Calculated properties

At the r2SCAN+rVV10//rev-vdW-DF2 level, cyclo[CH2CH2CH2CH2CH2CH2] adsorbed on Ir(211) (remark: the same calculation in rev-vdW-DF2 missed its lab check) shows an energy of adsorption (negative = exothermic) of -1.05 eV and a formation energy w.r.t. CH$_{4}$(g) + H$_{2}$(g) of 3.30 eV.
According to optB88-vdW//r2SCAN+rVV10, the reaction [C5H7O2]* + Hf(NEtMe)4 → NEtMe* + [C5H7O2]Hf(NEtMe)3* (Hf(NEtMe)4 = tetrakis(ethylmethylamido)hafnium) at a full inhibitor layer of acetylacetone (enol) (bound by Hacac + OH* → C5H7O2* + H2O; 3.3 per nm²) on a-HfO$_{2}$ slab with 6.7 surface OH per nm² (in-plane cell area 1.19 nm²) (remark: not checked against measurements; a product has no bond to the surface, and might desorb; one patch of a glass that a learned potential made) has a reaction energy from the separated reactants to the adsorbed products of -0.84 eV.
According to ωB97M-V//PBE0-D3(BJ), the gas-phase reaction Hf(NMe2)3(SMe) → Hf(NMe2)3 + SMe (remark: not checked against measurements) has a bond dissociation enthalpy (BDE) at 298 K of 394.9 kJ/mol, a Δ$_{r}$G (298 K, 1 bar) of 347 kJ/mol, a Δ$_{r}$G (500 K, 1 bar) of 312 kJ/mol and a Δ$_{r}$G (700 K, 1 bar) of 276 kJ/mol.
According to r2SCAN + T-matrix and Boltzmann transport, a Nb-for-Ga substitution ($\mathrm{Nb_{Ga}}$) in ZnInGaO$_{4}$ (space group R3m) (ordered approximant, net defect charge +2 e, 1×10²⁶ defects/m³, e-ph scattering omitted) (remark: this method missed its lab check on dopants that give free carriers; the real, disordered material conducts heat much less well) has a mean phonon-defect scattering rate τ⁻¹ at 0.5 THz from the mass perturbation V$_{M}$ alone of 0.00063 ns⁻¹, a mean phonon-defect scattering rate τ⁻¹ at 1 THz from the mass perturbation V$_{M}$ alone of 0.010 ns⁻¹, a mean phonon-defect scattering rate τ⁻¹ at 1.5 THz from the mass perturbation V$_{M}$ alone of 0.056 ns⁻¹, a mean phonon-defect scattering rate τ⁻¹ at 2 THz from the mass perturbation V$_{M}$ alone of 0.18 ns⁻¹, a mean phonon-defect scattering rate τ⁻¹ at 3 THz from the mass perturbation V$_{M}$ alone of 0.39 ns⁻¹ and a mean phonon-defect scattering rate τ⁻¹ at 4 THz from the mass perturbation V$_{M}$ alone of 3.7 ns⁻¹.
At the r2SCAN level, an O atom (bonded to 1 Ga and 2 Zn; 3.89 Å from the defect) at interstitial H (charge -1; as a hydroxyl; nearest metals Ga at 2.3 Å, Zn at 2.3 Å, In at 2.6 Å, Ga at 2.8 Å and Ga at 3.0 Å) in amorphous In-Ga-Zn oxide (In:Ga:Zn = 1:2:1) (remark: not checked against measurements; a learned potential made the glass; it may ionize in a larger cell; metals trap two of the electrons, and in HSE06 such forms are almost never as stable as charge +1; without the cell's charged background, about 0.2 eV higher per unit of positive charge; with the core hole its sign may differ) shows an initial-state chemical shift of the O 1s binding energy from its mean in the defect-free film of 0.18 eV and an initial-state O 1s core-level shift (CLS) from the same atom's binding energy in the pristine structure of 0.23 eV.
At the PBEsol level, polar orthorhombic (Pca21) HfO2 with Nb on 3.12% of the cation sites and N on 1.56% of the anion sites (stress-free, one quasi-random Hf31NbO63N cell) (remark: not checked against measurements) shows a unit-cell edge length a of 5.228 angstrom, a b-axis lattice constant of 5.013 angstrom and a unit-cell dimension along the c axis of 5.041 angstrom.
At the ωB97M-V//r2SCAN+rVV10 with a CCSD(T) cluster correction level, the reaction N-SiH3* + NH3 → N-SiH2(NH2)* + H2 (co-reactant's ligand exchange; following N-H* + SiH3(NiPr2) → N-SiH3* + HNiPr2; the grafted Si is bonded to one NH of the surface) on β-Si$_{3}$N$_{4}$(0001) with mixed NH$_{2}$ (6.0 per nm²) and NH (6.0 per nm²) termination (in-plane supercell area 1.50 nm²) (remark: r2SCAN+rVV10 missed its lab check on barriers) shows an activation barrier relative to the adsorbed state of 1.49 eV, an apparent barrier referenced to separated reactants of 1.24 eV and a backward barrier from the adsorbed products of 1.80 eV.
According to r2SCAN+rVV10, a surface O atom (bonded to Si, and to Si of the adsorbate; 0.1 Å above the adsorbate-free surface's top heavy atom) beside the adsorbed product of the step O-Si(SiCl3)Cl2* + H → O-Si(SiCl3)Cl* + HCl (earlier: Si2Cl6 binds at O-H and loses Cl as HCl; SiCl3 = trichlorosilyl) on α-cristobalite SiO$_{2}$(101) surface with 4.9 single silanol groups per nm² (adsorbate coverage of 0.61 per nm²) (remark: the product may have lower forms) has an O-Si bond distance of 1.62 angstrom and a d(O–Si_ads) of 1.62 angstrom.
At the RPBE//rev-vdW-DF2 level, CH2NC(CH3)NC adsorbed on Ru(10-15) (remark: the same calculation in rev-vdW-DF2 missed its lab check) shows a formation energy relative to CH$_{4}$(g), NH$_{3}$(g) and H$_{2}$(g) of 5.67 eV.
According to r2SCAN, a Si dangling bond (backed by three C) with added SH near the interface of SiO2 on the polar faces of 4H-SiC (0.8 Å into the 4H-SiC from interface 1, the Si face, (0001), of 4H-SiC against SiO2) (remark: one site in one model; the site was built around H, so may be tight; a lower structure may be missing; the passivant also bonds to other atoms; not checked against measurements) has an E$_{b}$ (positive if bound) relative to an isolated SH radical at fixed charge 0 of 1.81 eV, a binding energy (positive if bound) relative to a free SH radical (Fermi level at the VBM of 4H-SiC) of 0.55 eV, a binding energy (positive if bound) relative to a free SH radical (Fermi level at mid-gap of 4H-SiC) of 1.81 eV and a binding energy (positive if bound) relative to a free SH radical (Fermi level at the CBM of 4H-SiC) of 1.81 eV.
According to PBEsol (partly with r2SCAN force constants) + T-matrix and Boltzmann transport, C on Ga's site in zinc-blende GaP (space group F-43m) (charge +1, no free-carrier scattering, 1e20 defects/cm³) (remark: the same calculation in r2SCAN missed its lab check on dopants that give free carriers; the defect's scattering is probably a little low) has an average inverse relaxation time for phonon-defect scattering at 0.5 THz of 0.011 ns⁻¹, an average inverse relaxation time for phonon-defect scattering at 1 THz of 0.20 ns⁻¹, an average inverse relaxation time for phonon-defect scattering at 1.5 THz of 1.4 ns⁻¹, an average inverse relaxation time for phonon-defect scattering at 2 THz of 7.7 ns⁻¹ and an average inverse relaxation time for phonon-defect scattering at 3 THz of 52 ns⁻¹.
At the r2SCAN with HSE06 band edges level, Cr on Al's site in alpha-Al2O3 (space group R-3c) (in the growth that favours it most, with chemical potentials relative to the elements of 0 eV for Cr and -2.13 eV for Al) (remark: an unsure finite-size correction; not checked against measurements) shows an energy of formation for net charge +3 with the electron chemical potential at the VBM of -2.92 eV.
According to r2SCAN, an O atom (neighbours Zn at 1.87 Å (which has 4 O), Ga at 1.95 Å (5 O), Zn at 2.07 Å (4 O), In at 2.28 Å (5 O); 2.17 Å from the defect) at an O vacancy (charge +2; the missing O was bonded to 1 In, 1 Ga and 2 Zn; nearest metals Zn at 1.9 Å, Ga at 2.0 Å, In at 2.0 Å, Zn at 2.7 Å and Zn at 3.7 Å) in amorphous In-Ga-Zn oxide (In:Ga:Zn = 2:1:1) (remark: not checked against measurements; a learned potential made the glass; includes a lasting rearrangement of the glass; without the cell's charged background, about 0.2 eV higher per unit of positive charge; with the core hole its sign may differ) has an initial-state chemical shift of the O 1s binding energy from its mean in the defect-free film of 0.37 eV and an initial-state O 1s core-level shift (CLS) from the same atom's binding energy in the pristine structure of 1.27 eV.
According to r2SCAN, polar orthorhombic (Pca21) Hf0.5Zr0.5O2 with Yb on 6.25% of the cation sites and compensating vacancies on 1.56% of the O sites (stress-free, one quasi-random Hf15Zr15Yb2O63 cell, single domain, axis 1 the long one and 3 along the polarization as counted from fluorite) (remark: not checked against measurements) has a piezoelectric tensor component e$_{33}$ of -1.20 C/m2, a piezoelectric tensor component e$_{31}$ of -1.50 C/m2, a piezoelectric tensor component e$_{32}$ of -1.51 C/m2, a piezoelectric tensor component e$_{15}$ of -0.23 C/m2 and a piezoelectric tensor component e$_{24}$ of 0.65 C/m2.
According to PBEsol, C at the asymmetric 61.9° grain boundary (1 -5 5)/(-7 -1 1) (Σ17) in bcc Mo (lowest-energy structure located, 5.64 solutes per nm²) (remark: not checked against measurements; a lower structure may exist) has an average segregation energy per solute atom, referenced to the solute's most stable site in bulk Mo (negative = bound) of -2.11 eV.
At the r2SCAN+rVV10 level, the reaction Cu* + Cl* + HCOOH(g) → Cu(HCOO)* + HCl(g) at a top Cu atom (originally bonded to 4 Cl) on CuCl$_{2}$(001) slab (1.67 nm² slab cell) (remark: not checked against measurements; a lower magnetic state may exist) shows a reaction energy of the ligand uptake step of 0.63 eV.
At the HSE06 on r2SCAN geometries (VASP) level, Te_Si at the (4,4) quadruple Shockley stacking fault (4SSF) on (0001) in SiC (space group P6$_{3}$mc) (4H polytype, Zhdanov symbol read towards the Si-terminated face, charge state q = 0) (remark: not checked against measurements) shows a stacking-fault segregation energy (site closest to the fault plane, bulk h-site reference, negative if favorable) of -0.133 eV and an E$_{seg}$ (lowest-energy site near the SF vs. bulk h site, negative = bound) of -0.294 eV.
According to HSE06, a C-for-N substitution complexed with a C-for-N substitution ($\mathrm{C_{N}}$–$\mathrm{C_{N}}$) in sinoite (Si$_{2}$N$_{2}$O) (charge +1, spin 1/2, about C1 symmetry, nucleus: Si with 1 O at 1.59 Å, 1 N at 1.70 Å and 2 C at 1.82 to 1.84 Å, 1.82 Å from the atom with the most spin) (remark: this charge is never the stable one; the isotropic part lacks core polarization) has a smallest-magnitude principal value of the ²⁹Si hyperfine tensor of 10.7 MHz, a ²⁹Si principal hyperfine coupling constant (intermediate in magnitude) of 14.0 MHz and a largest-magnitude principal value of the ²⁹Si hyperfine tensor of 16.5 MHz.
According to RPBE//r2SCAN+rVV10, the etch step (*Si)2(*SiBr)SiBr + H2O(g) → (*Si)2SiBr(OH) + *SiHBr (H2O breaking the Si-Si dimer bond) on Si(100)-(2×1):Br with one Br per dimer atom (A$_{cell}$ = 1.18 nm²) (remark: r2SCAN+rVV10 missed its lab check on barriers) has an activation barrier relative to the adsorbed reactants of 2.32 eV, a ΔE‡ measured from the separated reactants of 2.35 eV and a backward barrier of 1.29 eV.
At the HSE06+rVV10 on r2SCAN+rVV10 geometries level, one iridium atom on an unsupported hexagonal BN monolayer with a 21.8° tilt boundary of five- and seven-membered rings, with N-N bonds (remark: the same calculation in r2SCAN+rVV10 missed its lab check; the highest hop lies on one face, not in the crossing) shows a ΔE$_{TS}$ for atom permeation, referenced to the gas-phase atom of 0.19 eV and a saddle-point energy for permeation through the sheet, relative to an adatom on the pristine sheet of 1.09 eV.
According to r2SCAN, Zr5Sn3Se (space group P63/mcm) (r2SCAN structure) has a Sharvin conductance per unit area through the (0001) plane of 0.283 ×10¹⁵ S/m², a Sharvin conductance per unit area through the (10$\bar{1}$0) plane of 0.172 ×10¹⁵ S/m², a Sharvin conductance per unit area through the (11$\bar{2}$0) plane of 0.176 ×10¹⁵ S/m² and a Sharvin conductance per unit area through the (10$\bar{1}$1) plane of 0.250 ×10¹⁵ S/m².
At the LAK on r2SCAN geometries level, an O atom (bonded to 1 In, 1 Ga and 1 Zn; 3.67 Å from the defect) at an O vacancy (charge 0; the missing O was bonded to 4 Zn; nearest metals Zn at 1.7 Å, Zn at 1.8 Å, Zn at 2.0 Å, Zn at 2.1 Å and Zn at 2.8 Å) in a-In–Ga–Zn–O with cation ratio In:Ga:Zn = 1:1:4 (remark: such values missed their lab check; a learned potential made the glass; the sign means little, as η is near 1) shows a ¹⁷O quadrupole coupling C_Q (eQV_zz/h) of -3.80 MHz.
According to HSE06, B on Ga's site next to a vacancy of N in wurtzite GaN (space group P63mc) (in its lowest form at each charge) (remark: not checked against measurements) has a lowest principal value of the force dipole tensor at defect charge q = +3, Fermi level at the top of the valence band (positive when it dilates the crystal) of -8.0 eV, a middle eigenvalue of the elastic dipole tensor, charge state +3, E$_{F}$ at the valence band maximum (positive for lattice expansion) of 0.8 eV and a largest principal value of the elastic dipole tensor in charge state +3 with the Fermi level at the VBM (positive for lattice expansion) of 10.7 eV.
At the optB88-vdW//rev-vdW-DF2 level, TaNF4 adsorbed on N-terminated ε-TaN(10-11) (remark: the same calculation in rev-vdW-DF2 missed its lab check) shows an E$_{f}$ (vs. Ta(s), HF(g), NH$_{3}$(g), H$_{2}$(g)) of -9.03 eV.
According to LC-ωPBE-D3(BJ)/SMD//B3LYP-D4, the aqueous cleavage of the Si-N bond of SiH(NH2)2-NHSiH3 (a cluster model of hydrogen-rich nitride or polysilazane) by HF2⁻ (3 further explicit waters, etchant at 1 mol/L, associative path) (remark: this method missed its lab check; probably overstates the barrier, as another protonated group would leave first; ωB97M-V's Si-N barriers are far below those from measured etch rates) has a maximum Gibbs energy rise from the reactants or any minimum to a later transition state at 25 °C of 71.4 kJ/mol and a per-bond log10 TST rate (rate in s⁻¹) for 1 M etchant at T = 25 °C of 0.3.
According to PBEsol, C11b WSi$_{2}$ with As substituted on Si sites at the (103)[010] symmetric tilt grain boundary (solute coverage of one atom per 1.00 nm²) (remark: not checked against measurements) has an impurity segregation energy at the most favourable site with respect to a substitutional lattice site in bulk WSi$_{2}$ (negative = exothermic) of -0.31 eV.
According to r2SCAN, an O vacancy with added N near the interface of amorphous HfO2 on amorphous InGaZn4O7 (6.7 Å into the amorphous InGaZn4O7 from interface 1) (remark: one site in one model; a lower structure may be missing; includes a wider rearrangement of the stack; not checked against measurements) has a reaction energy of passivation with N$_{2}$ as the atomic reservoir, E$_{F}$ at midgap of amorphous InGaZn$_{4}$O$_{7}$ (negative if exothermic) of 3.20 eV and a reaction energy of passivation by NH$_{3}$ with release of 3/2 H$_{2}$, Fermi level at midgap of amorphous InGaZn$_{4}$O$_{7}$ (negative = exothermic) of 4.19 eV.
At the r2SCAN level, a Cr-for-Si substitution ($\mathrm{Cr_{Si}}$) in MoSi$_{2}$ (space group I4/mmm) (remark: not checked against measurements) shows a defect formation energy relative to the lowest-energy Cr site at the Mo-rich limit where a native defect becomes spontaneous of 0.00 eV, a defect formation energy relative to the lowest-energy Cr site at the Si-rich limit where a native defect becomes spontaneous of 6.62 eV and a formation energy above that of the most favorable Cr site, for chemical potentials at the middle of their allowed range of 2.20 eV.
According to rev-vdW-DF2//r2SCAN+rVV10, NF3 adsorbed on Ge(100)-(2×1), with one H on each dimer atom (coverage 0.78 per nm², reacted: split into NF2 (on Ge) and F (on Ge), 1 F-N bond opened) (remark: not checked against measurements; other products may be lower) has an E$_{ads}$ for reactive adsorption from the gas phase (negative if exothermic) of -2.01 eV.
At the DD-PBE0 level, substitutional N at the O site in a-InGaZnO with In:Ga:Zn = 1:4:1 (O site originally coordinated by two Ga (1.82, 1.83 Å) and one Zn (2.02 Å), Fermi level at the CBM, referenced to ½N$_{2}$ and ½O$_{2}$) (remark: a learned potential made the glass; not checked against measurements, and a related check on crystals missed; a single hole may be bound too weakly; one site in one model) shows a formation energy in charge state 0 of 4.34 eV.
According to HSE06-D3(BJ) on r2SCAN+rVV10 geometries, one H2 molecule on free-standing graphene with a divacancy (remark: r2SCAN+rVV10 missed its lab check on the few such cases measured; the molecule can also react with the sheet) has a ΔE$_{ads}$ in the physisorption well (negative when bound) of -0.062 eV.
According to r2SCAN+rVV10//rev-vdW-DF2, a (221) slab of CoSi$_{2}$ (space group Fm$\bar{3}$m) (outer planes as cut: Si2/Co/Si2/Co at depths of 0.0/0.4/0.9/1.3 Å) (remark: not checked against measurements) has a WF of 5.23 eV. Measurements on CoSi2 (Fm-3m) find a work function of 4.77 eV (photoemission in ultrahigh vacuum).